melilite-type Sr2MnGe2OS6: theory against experiment

Density: calculated: r2SCAN 3.43 g/cm³ | expt.: 3.45 g/cm³ (tetragonal, X-ray density)
Volume: calculated: r2SCAN 23.58 Å³/atom | expt.: 23.42 Å³/atom (293 K, diffraction)
Band gap: calculated: r2SCAN 2.41 eV; HSE06 3.46 eV; r2SCANh 3.30 eV | expt.: 3.51 eV (optical)